- BaYMn₂O₅ (space group P4/mmm, No. 123), -2.4% uniaxial strain along [001]: PET-OMat-S (machine-learned potential) (remark: not the ground state) atomic volume 13.5 Å³ per atom [observed: unstrained BaYMn2O5 (P4/nmm): volume 13.08 Å³/atom (diffraction)]
- ordered GaSe₀.₅S₀.₅ (space group P3̄m1, No. 164): PBE+D3(BJ) atomic volume 23.0 Å³ per atom
- InGaPAs (space group R3m), +3.6% biaxial strain in the (0001) plane: PBEsol atomic volume 25.3 Å³ per atom
- Ta₂Mo₃Co₃ (space group Amm2, No. 38): PET-OMAD-S (machine-learned potential) atomic volume 14.0 Å³ per atom
- K₂BiNbO₆ (space group P4/mmm, No. 123): SevenNet-0 (machine-learned potential) atomic volume 14.4 Å³ per atom
- WSnS₄ (space group Imma, No. 74), -3% biaxial strain in the (001) plane: MACE-MPA-0 (machine-learned potential) atomic volume 21.3 Å³ per atom
- beta-SiBr₄, +1% biaxial strain in the (100) plane: PET-MAD-S 1.6+D3(BJ) (machine-learned potential) atomic volume 33.7 Å³ per atom [observed: unstrained SiBr4 (P21/c): volume 33.91 Å³/atom (147 K, diffraction)]
- YLuO3 (space group P3m1), -2% biaxial strain in the (0001) plane: r2SCAN atomic volume 12.9 Å³ per atom
- low-temperature phase MnBi (space group P63/mmc): PET-OMat-S (machine-learned potential) (remark: doubtful: it relaxed to a cell whose proportions differ from the given one's by over 8%) atomic volume 23.2 Å³ per atom [observed: volume 24.50 Å³/atom (diffraction)]
- HfO₂ (space group P4₂/nmc, No. 137), at 2 GPa: r2SCAN atomic volume 11.0 Å³ per atom [observed: HfO2 (P21/c) at ambient pressure: volume 11.53 Å³/atom (diffraction)]
- TiNbCl₆ (space group Fm3̄m, No. 225), at 1 GPa: PBEsol atomic volume 26.5 Å³ per atom
- CdTe: r2SCAN atomic volume 34.9 Å³ per atom [observed: volume 34.01 Å³/atom (diffraction)]
- zinc-blende Sn₀.₅Ge₀.₅: PET-OMAD-S (machine-learned potential) atomic volume 28.5 Å³ per atom
- Sr₃Mo₂O₉ (space group R3̄c, No. 167): LDA atomic volume 12.5 Å³ per atom
- ordered Ba₀.₅Sr₀.₅Hf₀.₅Zr₀.₅O₃ (space group Pmmm, No. 47), +1% uniaxial strain along [001]: r2SCAN atomic volume 14.5 Å³ per atom
- Rb2PdC2 (space group P-3m1): PBE atomic volume 27.6 Å³ per atom [observed: volume 26.30 Å³/atom (diffraction)]
- ordered In₀.₇₅Ga₀.₂₅Se₀.₇₅S₀.₂₅ (space group P3m1, No. 156), -1% biaxial strain in the (0001) plane: PET-MAD-S 1.6+D3(BJ) (machine-learned potential) atomic volume 27.0 Å³ per atom
- ScCu₂InO₄ (space group P2/m, No. 10), -1% biaxial strain in the (001) plane: SevenNet-0 (machine-learned potential) atomic volume 13.5 Å³ per atom
- CuPt-ordered Ga₀.₅Al₀.₅As (space group R3m, No. 160), -0.75% uniaxial strain along [0001]: GFN1-xTB (tight binding) atomic volume 22.7 Å³ per atom
- Mg₂CdSn₅O₈ (space group Pm, No. 6): LDA atomic volume 16.5 Å³ per atom
- ordered Sc₀.₇₅In₀.₂₅N (space group R3̄m, No. 166): PBE atomic volume 11.9 Å³ per atom
- WMoS4 (space group P-6m2), +1% biaxial strain in the (0001) plane: PBE+D3(BJ) atomic volume 17.6 Å³ per atom
- LiAg₇ (space group Fm3̄m, No. 225), +0.8% uniaxial strain along [110]: PET-OMAD-S (machine-learned potential) atomic volume 16.4 Å³ per atom
- BeCdSeTe (space group P3m1, No. 156): PBEsol atomic volume 25.0 Å³ per atom